r²SCAN run on Ni3Cu2Ga (P-3m1) finished: volume = 11.2 Å³/atom
PBEsol run on AgHgSI (Pmma, orthorhombic) (remark: doubtful: it relaxed to a cell whose proportions differ from the given one's by over 8%) finished: volume = 28.2 Å³/atom; vs experiment: volume = 29.06 Å³/atom (diffraction)
r²SCAN run on Rh4PtAl5 (P4/mmm) finished: volume = 13.5 Å³/atom
r²SCAN run on Ca₂Ag₂CuNi₇ (Pm, monoclinic) finished: volume = 13.9 Å³/atom
PBEsol run on CaH2F4 (Fddd) finished: volume = 10.6 Å³/atom
PBE0 run on CoTeO₃ (Pnma, orthorhombic) (remark: not the ground state) finished: volume = 12.1 Å³/atom
PBEsol run on TaAuZn₂ (Cmmm, orthorhombic) finished: volume = 15.4 Å³/atom
r²SCAN run on Y4P3Sb (Cmmm) finished: volume = 24.6 Å³/atom
r²SCAN run on AgCu₃ (P4/mmm, tetragonal) finished: volume = 12.9 Å³/atom
HSE06 run on MgSe (Cm) finished: volume = 26.2 Å³/atom
r²SCAN+D3(BJ) run on W₃S₅Te (Cm, monoclinic) finished: volume = 19.4 Å³/atom
MACE-MPA-0 (machine-learned potential) run on TaMo₅Mn₂Ru₄ (I4mm, tetragonal) finished: volume = 14.5 Å³/atom